* orthorhombic Cs₂PdI₅Br [Fmm2]: DFT-r2SCAN ρ$_{calc}$ 4.86 g/cm³, decomposition energy ΔE$_d$ (compound minus competing phases) 16 meV/atom, E$_{coh}$ 2.42 eV atom⁻¹
* Co$_4$NiCu [P$\bar{6}$]: DFT-r2SCAN ρ$_{calc}$ 9.17 g/cm³, decomposition energy ΔE$_d$ (compound minus competing phases) 87 meV/atom, E$_{coh}$ 4.50 eV atom⁻¹, N(E$_F$) 0.65 per eV per atom
* Ca2Ir2B [C2/c]: DFT-r2SCAN formation energy from the elements -0.5 eV atom⁻¹
* W2HI2Br3 [Ama2]: r²SCAN+U+rVV10 ρ$_{calc}$ 5.68 g/cm³, decomposition energy ΔE$_d$ (compound minus competing phases) 97 meV/atom
* ordered Hf$_{0.5}$Ti$_{0.5}$B$_2$ [Immm]: DFT-r2SCAN formation energy from the elements -1.1 eV atom⁻¹
* K$_2$TcH$_9$ [R32]: DFT-r2SCAN magnetization M 0.0 μB per atom
* Cs3LaF6 [R-3]: DFT-r2SCAN calculated direct band gap 6.56 eV
* CsBa$_2$Nb$_3$O$_{10}$ [P4/mmm]: DFT-PBE atomic volume 16 Å3/atom [experimental value: volume 15.40 Å³/atom (diffraction)]
* MnVO$_3$ [P$\bar{1}$], double counting: following, kelvin: 600: PBEsol+DMFT at 600 K, paramagnetic paramagnetic DFT+DMFT gap 0.7 eV, largest long-lived local moment of the paramagnet along a single axis from dynamical mean-field theory 4.8 μ_B, highest DMFT-calculated instantaneous local moment along the quantization axis 4.81 μ_B
* Mg$_5$Ni$_2$O$_8$ [P$\bar{1}$]: r²SCAN+U highest magnetic moment on any atom 1.00 μ_B, magnetic polarization J 0.16 T, ferromagnetic stabilization energy relative to the lowest competing magnetic order 3 meV per magnetic atom
* AuAsF$_6$ [R$\bar{3}$m]: DFT-HSE06 calculated direct band gap 3.08 eV
* Ca$_2$Au$_3$Zn$_{14}$ [R3m]: DFT-r2SCAN atomic volume 16 Å3/atom